DFT results

## ordered SnS₀.₆Se₁.₄ in #8
PBE+D3(BJ) results
computed smallest direct gap: 0.637 eV

## cesium silver fluoride CsAgF₃ in #140
r2SCAN results
cell volume per atom: 17.5 Å³/atom
observed: volume 17.94 Å³/atom (diffraction)

## VOCl in Pmmn, sheet, 2 layers
r2SCAN+D3(BJ) results
electron affinity χ: 5.54 eV

## calcium magnesium chromium oxide CaMgCr₄O₈ in #216
MACE-MPA-0 (machine-learned potential) results
remark: not the ground state
cell volume per atom: 11.6 Å³/atom

## HfTiC2 in R-3m, neutral Ti-on-Hf antisite, 28-atom cell
r2SCAN results
mean density of states in a window of roughly ±0.4 eV centred on E_F: 0.140 states/eV per atom

## zinc blende TaC, (110) slab, 11.8-Å-thick slab
LDA results
surface energy: 2.61 J/m^2
observed: TaC (phase not stated): mean surface energy 1.29 J/m² (1373 K)

## cobalt nickel silicide CoNiSi₂ in #26, (110) slab, 8.2-Å-thick slab
PBE results
remark: doubtful: it includes the strain energy of another functional's geometry
surface energy: 1.79 J/m^2

## zirconium titanium nitride Zr₂TiN₃ in #164, tantalum atom occupying a zirconium lattice site (Ta_Zr), site fraction 1/8
PBEsol results
substitution energy: 1.51 eV

## NaMgBO₃ in #15, silicon atom occupying a boron lattice site (Si_B), site fraction 1/6
PBE results
lattice parameter a: 5.137 Å
lattice constant b: 8.942 Å
c: 5.637 Å
average nearest-neighbor distance at the 3-coordinate dopant site: 1.628 Å
change in average atomic volume: 3.853 %

## ordered ZnTe₀.₅S₀.₅ in #115
Stillinger-Weber (force field) results
ΔH_mix relative to ZnTe (F4̄3m) and ZnS (F4̄3m): 46.34 meV/atom

## monoclinic Ba₂BiTaO₆, (010) slab, 12.1-Å-thick slab
PBEsol results
ionisation energy: 5.19 eV

## ordered W₀.₅Mo₀.₅Si₂, (100) surface slab, ~8 Å slab cut parallel to {001} of the tetragonal parent structure, with Al occupying the outermost Si sites
PBEsol results
mean density of states in a window of roughly ±0.2 eV centred on E_F: 0.720 states/eV per atom

## ordered Bi₂Se₁.₅STe₀.₅ in #8
PBE+D3(BJ) results
ΔH_mix relative to Bi₄Se₅Te (C2/m) and Bi₄S₅Te (C2/m): 3.795 meV/atom

## Ga2SeS in R3m, sheet, 2 layers
HSE06@PBE results
computed VBM–CBM gap: 2.45 eV

## lithium chromium oxide Li₂CrO₄ in #63
B3LYP results
computed widest band gap in the vicinity of the Fermi level: 4.181 eV
computed energy gap between occupied and unoccupied states: 4.181 eV

## Sn4PbGe3Se8, sheet
HSEsol results
computed VBM–CBM gap: 1.53 eV

## ordered Ga₀.₇₅Al₀.₂₅N in #156, (112̄0) slab, 6.3-Å-thick slab
PBEsol results
computed smallest direct gap: 2.045 eV
observed: Ga0.75Al0.25N (alloy, P63mc): band gap 3.95 eV (film, 106 nm, 300 K, spectroscopic ellipsometry)

## Ti3Sb in Pm-3n
PBE results
lattice parameter a: 5.219 Å
observed: a = 5.217 Å (A15)

## In4CN3 in Pm-3m, O substituting for C, 1 in 4
PBEsol results
lattice parameter a: 4.677 Å
average nearest-neighbor distance at the 6-coordinate dopant site: 2.380 Å
change in average atomic volume: -0.132 %

## strontiofluorite (SrF₂), (110) slab, 12.2-Å-thick slab
PBEsol results
ionisation energy: 6.53 eV
observed: SrF2 (Fm-3m): ionisation energy 10.96 eV (printed as work function, counted from valence band top)

## hafnium zirconium sulfide HfZr₂S₆, neutral zirconium vacancy defect (v_Zr) in a sheet, 27 atoms/cell
PBE results
remark: doubtful
ionisation energy: 6.46 eV

## wurtzite BP in #186, germanium atom occupying a phosphorus lattice site (Ge_P), site fraction 1/18
SCAN results
remark: doubtful: it includes the strain energy of another functional's geometry
substitution energy: 2.30 eV

## ordered Hf₀.₅Zr₀.₅Mo₂ in #216
PBE results
mean density of states in a window of roughly ±0.4 eV centred on E_F: 0.601 states/eV per atom

## ordered HfSnSe₁.₅S₀.₅Te₂, two-dimensional structure
PBEsol results
mean density of states in a window of roughly ±0.4 eV centred on E_F: 0.255 states/eV per atom
mixing energy relative to isostructural HfSnSe₂Te₂ and HfSnS₂Te₂ sheets: -1.435 meV/atom